First-principles data

HSE06 predicts that Cs2AlHF4 (space group Pnma) has a theoretical direct band gap of 7.05 eV.
HSE06 predicts that lanthanum zirconate (La2Zr2O7) (space group Fd-3m) has a theoretical direct band gap of 5.60 eV.
HSE06 predicts that double perovskite Ca2CrTaO6 has a theoretical direct band gap of 4.28 eV, a theoretical density of 5.93 g/cc and an E_hull (compound itself excluded from the hull) of -21 meV per atom.
r²SCAN+U predicts that Mg3NiO4 (space group I4/mmm) has a theoretical direct band gap of 4.29 eV.
HSE06 predicts that MgMnTe2 (space group Pna21) has a theoretical direct band gap of 3.35 eV.
HSE06 gives KHg(NO3)Cl2 (space group P63/mmc) a theoretical direct band gap of 5.15 eV.
When MgMoO4 (C2/m) is measured, the optical gap is 4.97 eV (the energy at which the edge's Urbach tails converge, from 100 to 500 K, by optical absorption, on a single crystal). HSE06 gives wolframite-type MgMoO4 (space group P2/c) a theoretical direct band gap of 4.10 eV, a bandgap calculated with spin–orbit coupling (SOC) of 4.09 eV, a theoretical density of 4.70 g/cc and an E_hull (compound itself excluded from the hull) of 40 meV per atom.
HSE06 gives RbBiCl4 (space group Cmc21) a theoretical direct band gap of 2.73 eV.
HSE06 predicts that Cu4ZrTe4 (space group I-42m) has a theoretical direct band gap of 2.18 eV and a bandgap calculated with spin–orbit coupling (SOC) of 1.84 eV.
HSE06 gives Bi3Al5O12 (space group Ia-3d) a theoretical direct band gap of 4.62 eV, a bandgap calculated with spin–orbit coupling (SOC) of 3.82 eV and a theoretical density of 6.89 g/cc.
As measured, LaWN3 (R3c) has a smallest direct gap of 2.2 eV (powder). HSE06 gives lanthanum tungsten nitride (LaWN3) (space group R3c) a theoretical direct band gap of 2.31 eV, a theoretical density of 9.44 g/cc and an E_hull (compound itself excluded from the hull) of -56 meV per atom.
HSE06 gives Rb2ZrTe3O12 (space group R-3m) a theoretical direct band gap of 4.03 eV and a bandgap calculated with spin–orbit coupling (SOC) of 3.56 eV.
HSE06 predicts that Ba3ZnO4 (space group Pnma) has a theoretical direct band gap of 4.35 eV.
In experiments on SrAl2O4 (P21), the optical gap is 6.5 eV (onset of fundamental absorption in VUV spectra) and the band gap is 6.5 eV. HSE06 gives monoclinic strontium aluminate a theoretical direct band gap of 6.04 eV and a bandgap calculated with spin–orbit coupling (SOC) of 5.95 eV.
HSE06 predicts that FeAlTeO6 (space group P-31c) has a theoretical direct band gap of 3.51 eV, a theoretical density of 5.56 g/cc and an E_hull (compound itself excluded from the hull) of 71 meV per atom.
HSE06 predicts that Sr3Hf2O7 (space group Ccce) has a theoretical direct band gap of 5.73 eV.
As measured, In0.75Ga0.25P (P63mc) has a band gap of 1.6 eV (nanostructure, 10 K, photoluminescence assigned to band-to-band emission). r2SCAN gives In3GaP4 (space group P-43m) a theoretical direct band gap of 1.21 eV.
HSE06 predicts that Ba2ZnAs2 (space group Ibam) has a theoretical direct band gap of 1.36 eV, a bandgap calculated with spin–orbit coupling (SOC) of 1.14 eV, a theoretical density of 5.29 g/cc and an E_hull (compound itself excluded from the hull) of -67 meV per atom.
HSE06 gives weberite-type Tb3NbO7 (remark: 4f levels left out) a theoretical direct band gap of 4.59 eV.
HSE06 gives SbO(PO4) (space group C2/c) a theoretical direct band gap of 4.84 eV and a bandgap calculated with spin–orbit coupling (SOC) of 4.84 eV.
r²SCAN+rVV10 predicts that In2GeSe (space group I-42d) has a theoretical direct band gap of 0.21 eV.
HSE06+D3 predicts that SeF6 (space group R-3) has a theoretical direct band gap of 7.53 eV, a theoretical density of 3.12 g/cc and an E_hull (compound itself excluded from the hull) of -452 meV per atom.
HSE06 predicts that Gd(OH)S (space group Pnma) has a theoretical direct band gap of 3.40 eV and a bandgap calculated with spin–orbit coupling (SOC) of 3.38 eV.
r²SCANh gives LaCuTeS (space group P21/c) a theoretical direct band gap of 1.15 eV, a bandgap calculated with spin–orbit coupling (SOC) of 0.98 eV, a theoretical density of 6.33 g/cc and an E_hull (compound itself excluded from the hull) of -18 meV per atom.